* wurtzite GaP (space group P63mc): MACE-MPA-0 (machine-learned potential) atomic volume 21 Å³ per atom; vs observed: GaP (F-43m): volume = 20.24 Å³/atom (diffraction)
* CaCu3Zn2 (space group Cmmm), -1% biaxial strain in the (010) plane: PET-MAD-S 1.6 (machine-learned potential) atomic volume 15 Å³ per atom
* V4W4SnSi3 (space group P-43m), lattice parameters set to V4Co4SnSi3 values: vdW-DF-cx average DOS within approximately ±0.4 eV of the Fermi level 0.913 states/eV per atom, spin polarization ratio near the Fermi energy 2.10 %, maximum local spin moment 0.774 μ_B
* AgSbPCl (space group Amm2), P = 4.5 GPa: PBE+D2 average DOS within approximately ±0.2 eV of the Fermi level 0.188 states/eV per atom
* rock-salt TiC (space group Fm-3m), on the lattice of TiN: PET-MAD-S 1.6 (machine-learned potential) isotropic shear modulus μ (Hill approximation) 204.2 GPa, E_Hill 504.1 GPa, elastic modulus C11 659.6 GPa, elastic modulus C12 145.0 GPa, elastic modulus C44 174.8 GPa, polycrystalline Poisson's ratio ν (Hill average) 0.235; vs observed: unstrained TiC (Fm-3m): C12 = 110 GPa (single crystal), C44 = 177 GPa (single crystal), Poisson's ratio = 0.19; unstrained TiC (NaCl structure, Fm-3m): C11 = 500 GPa; unstrained TiC (face centered cubic, Fm-3m): shear modulus = 186 GPa; unstrained TiC (rocksalt, Fm-3m): Young's modulus = 430 GPa
* Cd3SnSe3Te (space group P3m1): PET-OMAD-S (machine-learned potential) (remark: without LO-TO splitting) top zone-centre optical mode 179 1/cm
* Ag (space group Fm-3m): PBE polycrystalline Poisson's ratio ν (Hill average) 0.364, polycrystalline longitudinal sound velocity 3.594 km s⁻¹, polycrystalline shear wave velocity 1.661 km s⁻¹, Debye temperature from elastic constants 213.1 K; vs observed: Poisson's ratio = 0.37 (fcc, annealed), longitudinal speed of sound = 3650 m/s (298 K), transverse speed of sound = 1610 m/s (298 K), Debye temperature = 215 K (representative value)
* 10H-SiC (space group P3m1), P = 10 GPa: r2SCAN unit cell dimension a 3.036 Å, c lattice constant 24.83 Å, density 3.358 g/cm³, mean nearest-neighbour distance 1.859 Å, distance from silicon to the closest atom in its first coordination shell 1.858 Å, first-shell Si bond distance (max.) 1.868 Å; vs observed: SiC (10H, P3m1) at ambient pressure: a = 3.08, c = 25.18 Å; SiC (moissanite (hexagonal), P63mc) at ambient pressure: density = 3.2 g/cm³